Calculated properties

Task: estimate the HISS result for ErAlSi<sub>2</sub> (P-3m1).
Answer: density of states within about 0.2 eV of the Fermi energy 0.240 states/eV per atom, spin polarization ratio near the Fermi energy -4.94 % and highest spin moment of any atom 3.021 μB

Q: What does r²SCAN give for PuIn<sub>2</sub> (Fd-3m)?
A: The density of states within about 0.2 eV of the Fermi energy is 1.516 states/eV per atom, the spin polarization ratio near the Fermi energy is 71.24 % and the highest spin moment of any atom is 5.530 μB.

Q: What does PBEsol+SOC give for YHg2Al2 (I4/mmm) (on the lattice of YAu2Al2)?
A: The density of states within about 0.2 eV of the Fermi energy is 0.259 states/eV per atom.

Q: What does SG4 give for Ca<sub>3</sub>Au<sub>2</sub>AgIn<sub>3</sub> (P-62m) (remark: doubtful)?
A: The density of states within about 0.2 eV of the Fermi energy is 0.526 states/eV per atom.

Task: estimate the HSE06+D3(BJ) result for CaRuAs (P4/nmm) (on the lattice of BaRuAs).
Answer: density of states within about 0.2 eV of the Fermi energy 0.466 states/eV per atom, second-order elastic constant C<sub>11</sub> 115.1 GPa, second-order elastic constant C<sub>12</sub> 18.06 GPa, second-order elastic constant C<sub>13</sub> -10.61 GPa, second-order elastic constant C<sub>33</sub> -8.67 GPa and second-order elastic constant C<sub>44</sub> 2.56 GPa

Task: estimate the AM05 result for VW<sub>3</sub> (Immm) (-0.8% biaxial strain in the (010) plane).
Answer: density of states within about 0.2 eV of the Fermi energy 0.399 states/eV per atom and average electron speed at the Fermi level 7.064 10⁵ m/s

Task: estimate the HSE result for Pd2Ni (P-3m1).
Answer: density of states within about 0.2 eV of the Fermi energy 0.308 states/eV per atom, spin polarization ratio near the Fermi energy -31.13 % and highest spin moment of any atom 1.439 μB

Q: What does LDA give for SrIr2B2 (Fddd)?
A: The density of states within about 0.2 eV of the Fermi energy is 0.178 states/eV per atom.

Q: What does LDA give for MnCoGe (P63/mmc)?
A: The density of states within about 0.2 eV of the Fermi energy is 0.733 states/eV per atom, the spin polarization ratio near the Fermi energy is -9.65 % and the highest spin moment of any atom is 2.840 μB.
Experiment gives it an ordered moment of 2.4 μB (hexagonal Ni2In-type, for Mn, NMR).

Q: What does GGA-PBEsol give for Co<sub>2</sub>NiSn (P4/mmm) (on the lattice of Pd2NiSn)?
A: The density of states within about 0.2 eV of the Fermi energy is 1.731 states/eV per atom, the average electron speed at the Fermi level is 1.355 10⁵ m/s, the spin polarization ratio near the Fermi energy is -75.28 % and the highest spin moment of any atom is 1.203 μB.

Task: estimate the LDA result for PuGa2 (P6/mmm) (+2.25% biaxial strain in the (11-20) plane).
Answer: density of states within about 0.2 eV of the Fermi energy 2.455 states/eV per atom, average electron speed at the Fermi level 1.219 10⁵ m/s, spin polarization ratio near the Fermi energy 73.12 % and highest spin moment of any atom 5.135 μB

Q: What does r²SCAN give for Sc4CoPd2Zn (R-3m)?
A: The density of states within about 0.2 eV of the Fermi energy is 0.569 states/eV per atom, the G<sub>H</sub> is 43.45 GPa, the aggregate Young's modulus Y (VRH) is 115.2 GPa, the second-order elastic constant C<sub>11</sub> is 167.9 GPa, the second-order elastic constant C<sub>12</sub> is 85.98 GPa and the second-order elastic constant C<sub>13</sub> is 79.68 GPa.

Task: estimate the BLYP result for HfCuIr<sub>2</sub>Co<sub>2</sub>Al<sub>2</sub> (P-4m2) (-1.5% biaxial strain in the (001) plane).
Answer: density of states within about 0.2 eV of the Fermi energy 0.407 states/eV per atom

Task: estimate the GGA-PBEsol result for In3GaNAs3 (R3m).
Answer: density of states within about 0.2 eV of the Fermi energy 0.138 states/eV per atom

Task: estimate the LDA result for In4SbSe3 (I4/mmm).
Answer: density of states within about 0.2 eV of the Fermi energy 0.370 states/eV per atom

Task: estimate the MS-PBEl result for TiTa7 (P4/mmm) (+2% uniaxial strain along [001], other dimensions held).
Answer: density of states within about 0.2 eV of the Fermi energy 1.569 states/eV per atom